Task: estimate the HSE06 result for orthorhombic tin selenide (space group Pnma) (+1.6% uniaxial strain along [100]).
Answer: calculated minimum direct energy gap 1.346 eV
Experimentally, unstrained SnSe (orthorhombic (GeS-type, Pnma)) has a smallest direct gap of 1.07 eV (single crystal, 20 K, photoreflectance).